| Formula | Symmetry | System | Theory | Result | experiment |
|---|---|---|---|---|---|
| Pb$_{4}$AuPd$_{3}$Li$_{4}$ | C222, No. 21 | - | SevenNet-0 (machine-learned potential) | isotropic shear modulus μ (Hill approximation) 4.62 GPa; Young's modulus (Voigt–Reuss–Hill average) 13.38 GPa | - |
| hafnium carbide | Fm$\bar{3}$m, No. 225 | constrained to the NbC lattice | PET-OMat-S (machine-learned potential) | isotropic shear modulus μ (Hill approximation) 219.9 GPa; Young's modulus (Voigt–Reuss–Hill average) 543.4 GPa; elastic modulus C$_{11}$ 736.6 GPa; elastic modulus C$_{12}$ 144.8 GPa; elastic modulus C$_{44}$ 180.1 GPa; Poisson's ratio (Hill) 0.235 | unstrained HfC (B1 NaCl, Fm-3m): C12 114 GPa (298 K); unstrained HfC (Fm-3m): Young's modulus 460 GPa, C11 500 GPa, C44 180 GPa; unstrained HfC (NaCl type, Fm-3m): shear modulus 182 GPa (298 K, sample density 11.94 g/cm3, not fully dense); unstrained HfC (cubic, Fm-3m): Poisson's ratio 0.18 |
| Al$_{3}$Ti$_{3}$C$_{5}$ | P6$_{3}$/mmc, No. 194 | - | PET-OMAD-S (machine-learned potential) | isotropic shear modulus μ (Hill approximation) 147.0 GPa; Young's modulus (Voigt–Reuss–Hill average) 355.8 GPa; elastic modulus C$_{11}$ 412.7 GPa; elastic modulus C$_{12}$ 154.8 GPa; elastic modulus C$_{13}$ 91.79 GPa; elastic modulus C$_{33}$ 357.1 GPa | - |
| Ni$_{5}$Pt$_{3}$CoFe$_{3}$ | Pmm2, No. 25 | - | SevenNet-l3i5 (machine-learned potential) | isotropic shear modulus μ (Hill approximation) 67.89 GPa; Young's modulus (Voigt–Reuss–Hill average) 182.8 GPa; Poisson's ratio (Hill) 0.346; aggregate compressional wave velocity V$_{P}$ 4.856 km/s; polycrystalline transverse sound velocity 2.355 km/s; θ$_{D}$ from the mean sound velocity 339.6 K | - |
| Ni$_{3}$IrSi$_{4}$ | Cc, No. 9 | - | PET-OMat-S (machine-learned potential) | isotropic shear modulus μ (Hill approximation) 69.10 GPa; Young's modulus (Voigt–Reuss–Hill average) 183.3 GPa; Poisson's ratio (Hill) 0.327; aggregate compressional wave velocity V$_{P}$ 5.868 km/s; polycrystalline transverse sound velocity 2.978 km/s; θ$_{D}$ from the mean sound velocity 424.8 K | - |
| PtCo$_{3}$Si$_{4}$ | R3, No. 146 | - | MACE-MPA-0 (machine-learned potential) | isotropic shear modulus μ (Hill approximation) 78.89 GPa; Young's modulus (Voigt–Reuss–Hill average) 212.3 GPa; elastic modulus C$_{11}$ 337.7 GPa; elastic modulus C$_{12}$ 174.7 GPa; elastic modulus C$_{13}$ 166.7 GPa; elastic modulus C$_{33}$ 368.4 GPa | - |
| ScCu2InO4 | C2/m | - | SevenNet-0 (machine-learned potential) | isotropic shear modulus μ (Hill approximation) 32.06 GPa; Young's modulus (Voigt–Reuss–Hill average) 88.75 GPa | - |
| Ba3Hf2SnO9 | P4/mmm | - | MACE-MPA-0 (machine-learned potential) | isotropic shear modulus μ (Hill approximation) 91.59 GPa; Young's modulus (Voigt–Reuss–Hill average) 228.2 GPa; Poisson's ratio (Hill) 0.245; aggregate compressional wave velocity V$_{P}$ 5.931 km/s; polycrystalline transverse sound velocity 3.445 km/s; θ$_{D}$ from the mean sound velocity 463.5 K | - |
| V$_{2}$Se$_{8}$I | I422, No. 97 | - | PET-MAD-S 1.6 (machine-learned potential) | isotropic shear modulus μ (Hill approximation) 8.15 GPa; Young's modulus (Voigt–Reuss–Hill average) 21.63 GPa; elastic modulus C$_{11}$ 27.39 GPa; elastic modulus C$_{12}$ 12.56 GPa; elastic modulus C$_{13}$ 5.67 GPa; elastic modulus C$_{33}$ 106.9 GPa | - |
| Sc3Al2N5 | C2/m | - | MACE-MPA-0 (machine-learned potential) | isotropic shear modulus μ (Hill approximation) 138.0 GPa; Young's modulus (Voigt–Reuss–Hill average) 341.4 GPa | - |
| ordered Sn$_{0.5}$Ge$_{0.5}$Te | Pmc2$_{1}$, No. 26 | - | rVV10 | isotropic shear modulus μ (Hill approximation) 12.09 GPa; Young's modulus (Voigt–Reuss–Hill average) 31.12 GPa; Poisson's ratio (Hill) 0.287 | - |
| neodymium palladium oxide (Nd2PdO4) | I4/mmm | - | SevenNet-0 (machine-learned potential) | isotropic shear modulus μ (Hill approximation) 40.83 GPa; Young's modulus (Voigt–Reuss–Hill average) 111.1 GPa; elastic modulus C$_{11}$ 258.5 GPa; elastic modulus C$_{12}$ 168.8 GPa; elastic modulus C$_{13}$ 65.41 GPa; elastic modulus C$_{33}$ 159.8 GPa | - |
| ordered MgS$_{0.2}$Te$_{0.8}$ | I4/mmm, No. 139 | - | PET-MAD-S 1.6 (machine-learned potential) | isotropic shear modulus μ (Hill approximation) 30.38 GPa; Young's modulus (Voigt–Reuss–Hill average) 74.34 GPa; elastic modulus C$_{11}$ 91.28 GPa; elastic modulus C$_{12}$ 25.32 GPa; elastic modulus C$_{13}$ 27.22 GPa; elastic modulus C$_{33}$ 65.59 GPa | - |
| Al3BiAsSb | P3m1 | - | DFT (LDA) | isotropic shear modulus μ (Hill approximation) 31.96 GPa; Young's modulus (Voigt–Reuss–Hill average) 80.74 GPa; elastic modulus C$_{11}$ 104.0 GPa; elastic modulus C$_{12}$ 36.17 GPa; elastic modulus C$_{13}$ 29.16 GPa; elastic modulus C$_{33}$ 114.3 GPa | - |
| ordered PbS$_{0.25}$Se$_{0.25}$Te$_{0.5}$ | P2/m, No. 10 | - | DFT-PBE | isotropic shear modulus μ (Hill approximation) 25.57 GPa; Young's modulus (Voigt–Reuss–Hill average) 64.13 GPa; Poisson's ratio (Hill) 0.254; aggregate compressional wave velocity V$_{P}$ 3.155 km/s; polycrystalline transverse sound velocity 1.812 km/s | - |
| AlGaInP$_{3}$ | P3m1, No. 156 | - | GFN1-xTB (tight binding) | isotropic shear modulus μ (Hill approximation) 32.91 GPa; Young's modulus (Voigt–Reuss–Hill average) 85.47 GPa; elastic modulus C$_{11}$ 118.0 GPa; elastic modulus C$_{12}$ 47.51 GPa; elastic modulus C$_{13}$ 42.83 GPa; elastic modulus C$_{33}$ 134.4 GPa | - |